[GFN1-xTB (tight binding)] SSe3W2 [P3m1], -1% uniaxial strain along [1-100]: average volume per atom = 18.2 Å^3/atom
[DFT (PBEsol)] stannite-type silver zinc tin sulfide: average volume per atom = 22.2 Å^3/atom
[SevenNet-l3i5 (machine-learned potential)] Bi2LiNaO6 [R3]: average volume per atom = 14.1 Å^3/atom
[DFT (PBEsol)] BaO6PbTi2 [P4/mmm]: average volume per atom = 12.3 Å^3/atom
[PET-OMat-S (machine-learned potential)] GaInPSb [R3m], -2.4% uniaxial strain along [0001]: average volume per atom = 28.2 Å^3/atom
[DFT (PBE)] rock-salt neodymium monosulfide: average volume per atom = 24.2 Å^3/atom; vs experimental value: volume 23.16 Å³/atom (diffraction)
[PET-OMat-S (machine-learned potential)] Ga3InN4 [P3m1], -1% uniaxial strain along [0001]: average volume per atom = 12.7 Å^3/atom
[PET-OMat-S (machine-learned potential)] NiAs-type MnSe [P63/mmc], -1% biaxial strain in the (0001) plane: average volume per atom = 18.7 Å^3/atom; vs experimental value: unstrained MnSe (P63mc): volume 24.70 Å³/atom (diffraction)